Calculated properties

[DFT-r2SCAN] Ni12Zr2P7 (P-6): volume per atom = 12 Å³/atom [expt.: volume 11.93 Å³/atom (diffraction)]